DFT results

In3N2Sb (I-4m2) by PBE (remark: doubtful) → a 3.740 Å, lattice constant c 18.52 Å
Fe7PtPd6 (P4/mmm), biaxial ε∥ = -0.75%, (001) plane by PBEsol → a 2.652 Å, lattice constant c 26.14 Å, mass density 11.06 g/cc, average distance from each atom to its closest neighbor 2.645 Å, shortest bond length from Pt to its first coordination sphere 2.652 Å, distance from Pt to its farthest first-shell neighbor 2.653 Å
24R-silicon carbide, biaxial ε∥ = +0.75%, (0001) plane by PBEsol → a 3.104 Å, lattice constant c 60.35 Å, mass density 3.173 g/cc, average distance from each atom to its closest neighbor 1.892 Å, shortest bond length from Si to its first coordination sphere 1.890 Å, distance from Si to its farthest first-shell neighbor 1.899 Å; vs experiment: unstrained SiC (21R, R3m): a = 3.079, c = 52.89 Å; unstrained SiC (phase not stated): density = 3.21 g/cm³ (300 K)
Na3CuVO4 (Cmcm) by PBE+U → a 5.812 Å, b 8.381 Å, lattice constant c 10.53 Å
TaW2 (Fmmm), +2% strain applied along the [100] axis by PBEsol → a 3.248 Å, b 4.505 Å, lattice constant c 13.43 Å, mass density 18.54 g/cc, average distance from each atom to its closest neighbor 2.737 Å, shortest bond length from Ta to its first coordination sphere 2.777 Å
cubic ZrO2 (Fm-3m) by LDA → a 5.034 Å, mass density 6.417 g/cc, average distance from each atom to its closest neighbor 2.180 Å, shortest Zr–X distance (X any atom) 2.180 Å; vs experiment: a = 5.07 Å (fluorite), density = 5.89 g/cm³ (cubic, single crystal, synthetic gem cubic zirconia)
EuNi4Si2 (Pnma) by PBE+U → a 11.41 Å, b 3.871 Å, lattice constant c 8.985 Å
Cs2VW3O12 (Cm) by PBE+U → a 12.68 Å, b 7.406 Å, lattice constant c 7.292 Å, lattice parameter β (conventional cell) 124.6 °
MnFe2Ni3 (P4/mmm), biaxial ε∥ = -1%, (001) plane by PBEsol → a 2.428 Å, lattice constant c 10.80 Å, mass density 8.940 g/cc, average distance from each atom to its closest neighbor 2.428 Å, shortest bond length from Fe to its first coordination sphere 2.428 Å, distance from Fe to its farthest first-shell neighbor 2.507 Å
SnGeSi2O8 (C2), -1.6% uniaxial strain along [100] by r2SCAN → a 7.002 Å, b 7.118 Å, lattice constant c 7.197 Å, mass density 3.477 g/cc, average distance from each atom to its closest neighbor 1.660 Å, shortest bond length from Si to its first coordination sphere 1.623 Å
MoCrB8 (C2/m), +0.8% strain applied along the [010] axis by PBEsol → a 7.419 Å, b 2.912 Å, lattice constant c 7.395 Å, mass density 4.928 g/cc, average distance from each atom to its closest neighbor 1.826 Å, shortest bond length from B to its first coordination sphere 1.741 Å
ordered Ba0.5Ca0.5F2 (P4/mmm) by r2SCAN → a 4.073 Å, lattice constant c 5.962 Å, mass density 4.255 g/cc, average distance from each atom to its closest neighbor 2.464 Å, shortest bond length from F to its first coordination sphere 2.433 Å, distance from F to its farthest first-shell neighbor 2.880 Å
Fe2SO4 (P21/c) by PBE+U → a 6.842 Å, b 6.634 Å, lattice constant c 10.97 Å, lattice parameter β (conventional cell) 128.3 °
GeO2 (germanium dioxide) (C2/c), biaxial ε∥ = +1.6%, (001) plane by PBE → a 9.389 Å, b 5.146 Å, lattice constant c 9.223 Å, mass density 3.399 g/cc, average distance from each atom to its closest neighbor 1.752 Å, shortest bond length from Ge to its first coordination sphere 1.736 Å; vs experiment: unstrained GeO2 (amorphous): density = 3600 kg/m³
TiTaGe2 (Pmm2), biaxial ε∥ = +1%, (100) plane by PBEsol → a 2.925 Å, b 4.257 Å, lattice constant c 5.211 Å, mass density 9.574 g/cc, average distance from each atom to its closest neighbor 2.725 Å, shortest bond length from Ge to its first coordination sphere 2.719 Å
ordered Sr0.5Ca0.5AlO3 (P4/mmm) by PBE → a 5.370 Å, lattice constant c 3.790 Å, mass density 4.219 g/cc, average distance from each atom to its closest neighbor 2.052 Å, shortest bond length from O to its first coordination sphere 1.895 Å, distance from O to its farthest first-shell neighbor 1.899 Å
Ti2AlC4 (Fd-3m), external pressure of 9 GPa by PBEsol → a 8.549 Å, mass density 3.631 g/cc, average distance from each atom to its closest neighbor 1.998 Å, mean distance between the C site and its first-shell neighbors 1.969 Å
PdNi2ZnSb4 (P2/m), biaxial ε∥ = -3%, (100) plane by PBE → a 5.481 Å, b 4.016 Å, lattice constant c 6.988 Å, mass density 8.379 g/cc, average distance from each atom to its closest neighbor 2.627 Å, shortest bond length from Zn to its first coordination sphere 2.741 Å
Ge2SiC3 (Cm) by PBEsol → a 12.45 Å, b 2.780 Å, lattice constant c 4.741 Å, mass density 4.357 g/cc, average distance from each atom to its closest neighbor 1.773 Å, lattice parameter β (conventional cell) 103.4 °
CdMn3Te4 (P-3m1), +2% strain applied along the [11-20] axis by PBE (remark: not the ground state) → a 4.240 Å, lattice constant c 12.61 Å, mass density 6.576 g/cc, average distance from each atom to its closest neighbor 2.877 Å, shortest bond length from Mn to its first coordination sphere 2.835 Å, distance from Mn to its farthest first-shell neighbor 2.946 Å
La2MnHfO6 (P4/mmm), at 3 GPa by PBEsol → a 3.979 Å, lattice constant c 7.844 Å, mass density 8.121 g/cc, average distance from each atom to its closest neighbor 2.088 Å, shortest bond length from Hf to its first coordination sphere 1.989 Å, distance from Hf to its farthest first-shell neighbor 2.029 Å
Ni3Al4 (C2/m), +0.5% strain applied along the [001] axis by PBE → a 11.36 Å, b 3.880 Å, lattice constant c 4.824 Å, mass density 4.659 g/cc, average distance from each atom to its closest neighbor 2.419 Å, shortest bond length from Ni to its first coordination sphere 2.400 Å
Ge2SbGaTe5 (P3m1), biaxial ε∥ = -0.8%, (0001) plane by rev-vdW-DF2 → a 4.161 Å, lattice constant c 16.92 Å, mass density 6.379 g/cc, average distance from each atom to its closest neighbor 2.920 Å, shortest bond length from Te to its first coordination sphere 2.772 Å, distance from Te to its farthest first-shell neighbor 3.178 Å
W3MoS2Se6 (P3m1), +1.2% uniaxial strain along [11-20] by PBE+D3(BJ) → a 3.248 Å, lattice constant c 25.14 Å, mass density 8.508 g/cc, average distance from each atom to its closest neighbor 2.488 Å, shortest bond length from Mo to its first coordination sphere 2.516 Å, distance from Mo to its farthest first-shell neighbor 2.526 Å
Al4ZrC4 (P-3m1), -1% strain applied along the [1-100] axis by r2SCAN → a 3.318 Å, lattice constant c 22.02 Å, mass density 3.885 g/cc, average distance from each atom to its closest neighbor 2.034 Å, shortest bond length from Al to its first coordination sphere 1.916 Å, distance from Al to its farthest first-shell neighbor 2.184 Å; vs experiment: unstrained Al4ZrC4 (P-3m1): a = 3.325, c = 21.972 Å (X-ray powder diffraction)
ordered Ga0.75Al0.25N (Cm), +2.4% strain applied along the [001] axis by PBEsol → a 11.68 Å, b 3.142 Å, lattice constant c 5.608 Å, mass density 5.379 g/cc, average distance from each atom to its closest neighbor 1.928 Å, shortest bond length from N to its first coordination sphere 1.907 Å
antiperovskite Co3SnC, NM calculation by PBEsol → a 3.794 Å, mass density 9.348 g/cc, average distance from each atom to its closest neighbor 2.054 Å; vs experiment: Co3SnC (Pm-3m): a = 3.812 Å (298 K, powder X-ray diffraction)
CuInTe2 (copper indium telluride) (C2/m) by PBE → a 7.151 Å, b 4.150 Å, lattice constant c 7.203 Å, mass density 7.133 g/cc, average distance from each atom to its closest neighbor 2.850 Å, lattice parameter β (conventional cell) 109.2 °; vs experiment: CuInTe2 (chalcopyrite, I-42d): density = 6.1 g/cm³
tetragonal rutile vanadium dioxide, +1% strain applied along the [001] axis by PBEsol → a 4.541 Å, lattice constant c 2.844 Å, mass density 4.697 g/cc, average distance from each atom to its closest neighbor 1.918 Å, shortest bond length from O to its first coordination sphere 1.918 Å, distance from O to its farthest first-shell neighbor 1.923 Å; vs experiment: unstrained VO2 (rutile, P42/mnm): a = 4.54 Å (X-ray diffraction); unstrained VO2 (tetragonal, P42/mnm): density = 4.65 g/cm³ (theoretical density)
ordered Hf0.5Zr0.5N (P4mm) by PBEsol → a 3.192 Å, lattice constant c 13.62 Å, mass density 10.69 g/cc, average distance from each atom to its closest neighbor 2.247 Å
Pb2TiSnO6 (P4/mmm) by r2SCAN → a 4.021 Å, lattice constant c 7.994 Å, mass density 8.697 g/cc, average distance from each atom to its closest neighbor 2.140 Å
rock-salt cadmium selenide, +3.6% strain applied along the [111] axis by PBE → a 5.771 Å, mass density 6.623 g/cc, average distance from each atom to its closest neighbor 2.886 Å, shortest bond length from Se to its first coordination sphere 2.886 Å, distance from Se to its farthest first-shell neighbor 2.886 Å, strain averaged over the two transverse directions -1.096 %; vs experiment: unstrained CdSe (P63mc): density = 5.74 g/cm³ (300 K)